compound	symmetry	system	method	result	experimental value
zincblende SiC	-	+2.4% [001] uniaxial strain	rSCAN	lowest optical-branch frequency at the BZ center (negative for an imaginary mode) 786.6 cm-1	-
cubic perovskite NbSrO3	-	-	PBEsol	density ρ 5.849 g/cm3; nearest-neighbor distance averaged over all atoms 2.176 Å; cell parameter a 4.018 Å; ⟨dNN⟩ (Nb site, 6-fold coordination) 2.009 Å	a = 4.023 Å (cubic perovskite)
Al3NPAs	P3m1	-1.5% [0001] uniaxial strain	PBE+D3	elastic strain energy 1.828 meV per atom; σ_uniaxial (tensile > 0) -2.375 GPa	-
bcc Mo	-	-	r2SCAN	V/N 15.6 Å³/atom	volume 15.59 Å³/atom (diffraction)